## Co21Ga2C6 (space group Fm-3m)
DFT-PBE results
lattice constant a: 10.33 Å

## Zr$_{5}$CuPb$_{3}$ intermetallic (space group P6$_{3}$/mcm), -0.5% biaxial strain in the (0001) plane
DFT-PBE results
lattice constant a: 8.740 Å
lattice constant c: 5.972 Å
density: 9.593 g/cm³
mean distance to the nearest neighbour: 2.861 Å
shortest distance from Cu to its first shell of neighbours: 2.707 Å
longest distance from Cu to its first shell of neighbours: 2.986 Å

## W3ReSe8 (space group P-6m2), at 1.5 GPa
PBE+D3(BJ) results
lattice constant a: 3.253 Å
lattice constant c: 25.09 Å
density: 9.890 g/cm³
mean distance to the nearest neighbour: 2.526 Å
shortest distance from Se to its first shell of neighbours: 2.522 Å
longest distance from Se to its first shell of neighbours: 2.528 Å

## potassium nickel arsenide K$_{2}$NiAs$_{2}$ (space group Cmcm), +2.4% biaxial strain in the (100) plane
DFT (LDA) results
lattice constant a: 6.317 Å
lattice constant b: 13.85 Å
lattice constant c: 5.749 Å
density: 3.786 g/cm³
mean distance to the nearest neighbour: 2.685 Å
shortest distance from K to its first shell of neighbours: 3.186 Å
expt.: K2NiAs2 (Cmcm): a = 6.606, b = 13.867, c = 5.745 Å (diffraction, on the paper's own axes)

## lanthanum scandium aluminum oxide LaScAl$_{2}$O$_{6}$ (space group Imm2), +1% uniaxial strain along [001]
DFT-r2SCAN results
lattice constant a: 5.292 Å
lattice constant b: 7.387 Å
lattice constant c: 5.279 Å
density: 5.373 g/cm³
mean distance to the nearest neighbour: 1.964 Å
shortest distance from Al to its first shell of neighbours: 1.868 Å

## Be12Ta (space group I4/mmm)
DFT-PBEsol results
lattice constant a: 7.275 Å
lattice constant c: 4.195 Å
density: 4.324 g/cm³
mean distance to the nearest neighbour: 2.156 Å
expt.: a = 7.334, c = 4.267 Å (ThMn12 type), density 4.18 g/cm³ (tetragonal, theoretical density)

## Ti$_{2}$SeS (space group Pmm2), +3.6% biaxial strain in the (010) plane
DFT (LDA) results
lattice constant a: 3.361 Å
lattice constant b: 3.198 Å
lattice constant c: 5.885 Å
density: 5.428 g/cm³
mean distance to the nearest neighbour: 2.515 Å
shortest distance from S to its first shell of neighbours: 2.496 Å

## zirconium molybdenum nitride ZrMoN$_{2}$ (space group P$\bar{6}$m2)
DFT-PBEsol results
lattice constant a: 2.979 Å
lattice constant c: 5.579 Å
density: 8.336 g/cm³
mean distance to the nearest neighbour: 2.178 Å
shortest distance from Zr to its first shell of neighbours: 2.292 Å
longest distance from Zr to its first shell of neighbours: 2.292 Å

## K2Li2AsBr (space group R3m)
DFT-PBEsol results
lattice constant a: 5.080 Å
lattice constant c: 26.26 Å
density: 2.096 g/cm³
mean distance to the nearest neighbour: 2.874 Å

## Li$_{3}$SbNi$_{2}$O$_{6}$ (space group C2/c)
DFT-PBE results
lattice constant a: 9.979 Å
lattice constant b: 9.079 Å
lattice constant c: 5.264 Å
density: 4.997 g/cm³
mean distance to the nearest neighbour: 2.008 Å
β of the conventional cell: 97.12 °

## NbSiC$_{2}$ (space group P3m1), -0.75% uniaxial strain along [1-100]
DFT-PBEsol results
lattice constant a: 3.179 Å
lattice constant c: 10.96 Å
density: 4.996 g/cm³
mean distance to the nearest neighbour: 1.958 Å
shortest distance from Nb to its first shell of neighbours: 2.014 Å
longest distance from Nb to its first shell of neighbours: 2.169 Å

## Mg$_{2}$BVO$_{6}$ (space group R3)
DFT-PBEsol results
lattice constant a: 4.809 Å
lattice constant c: 14.23 Å
density: 3.608 g/cm³
mean distance to the nearest neighbour: 1.647 Å